Calculated properties

We ran rev-vdW-DF2 on GeSi₅C₅Sn (P3m1) and found that its lattice constant a is 3.090 Å, its lattice constant c is 18.86 Å, its density is 4.171 g/cm³ and its mean distance to the nearest neighbour is 1.970 Å.
When Co₂PtAl (Pmmm) is calculated with GGA-PBE, the magnetic moment is 0.61 μB/atom.
When Rb4CrS4 (P-43m) is calculated with PET-OMat-S (machine-learned potential), the formation energy is -0.95 eV/atom.
We ran DFT-LDA on NbSiC₂ (P3m1) (biaxially strained by +0.8% in the (0001) plane) and found that its computed band gap is 0.00 eV.
We ran GGA-PBE on In₂AlAs₂Sb (I4̄m2) and found that its shear modulus (Hill average) is 25.42 GPa, its Young's modulus (Hill average) is 64.97 GPa, its elastic constant C11 is 88.49 GPa, its elastic constant C12 is 22.80 GPa, its elastic constant C13 is 36.91 GPa and its elastic constant C33 is 69.27 GPa.
When VZrS₂Te₂ (P6̄m2) is calculated with HSE, the largest spin moment on one atom is 1.359 μB.
We ran GGA-PBEsol on Ge3Si3N8 (R3) (remark: doubtful) and found that its hole mass (harmonic mean over directions) is 1.481 m_e.
We ran WC on Sc₃C₂Cl (P3̄m1) and found that its electron effective mass is 0.31 m_e.
When InGaAl2N4 (P3m1) (+2% biaxial strain in the (11-20) plane, other dimensions held) is calculated with GGA-PBEsol, the electron effective mass is 0.19 m_e.
We ran ADP (force field) on Cu (I4/mmm) (at 9 GPa) and found that its enthalpy relative to the hcp structure is 38.63 meV/atom.
When alpha-NaFeO2-type KBiS₂ is calculated with GW (G0W0@PBEsol), the computed smallest direct gap is 2.474 eV. Measurements on KBiS2 (alloy, Fm-3m) find a band gap of 1.23 eV (diffuse reflectance).
We ran HSE06@PBE on spinel CdGa₂O₄ (biaxially strained by -0.5% in the (001) plane) and found that its computed smallest direct gap is 3.327 eV. Experimentally, unstrained CdGa2O4 (Fd-3m) has a band gap of 3.5 eV (powder, diffuse reflectance).